Simulation summary

Calculations on NbP (space group I41md) ([110] axis strained uniaxially by +1.6%) with DFT (PBEsol) yield a volume of 15.7 Å³/atom.
With DFT (r2SCAN), we obtain for GeSi7C8 (space group Cm) a Ge-site bond length averaged over the 4 nearest neighbours of 1.952 Å.
With TPSS, we obtain for MoSb2 (space group Pnnm) (remark: doubtful: it includes the strain energy of another functional's geometry) a formation enthalpy of 0.20 eV atom⁻¹.
Calculations on fluorite-type CoSi2 (ε_biax = -2.25% in the (110) plane) with vdW-DF2 yield a volume of 13.4 Å³/atom. In the lab, unstrained CoSi2 (Fm-3m) shows a volume of 12.87 Å³/atom (diffraction).